Computed values

r2SCAN meta-GGA gives NaUO3 [Pnma] a volume per atom of 14 Å³/atom. When it is measured, the volume is 14.11 Å³/atom (diffraction). HSE06 hybrid DFT predicts that LiMn(CO3)2 [P-1] has a heat of formation of -1.7 eV/atom. r2SCAN meta-GGA gives the (0 0 1) surface plane of SmMoFe11 [Imm2] a surface energy per unit area of 2.2 J m-2. r2SCAN+U predicts that CuCrTeO6 [P42nm] has a net spin moment of 0.1 Bohr magnetons per atom.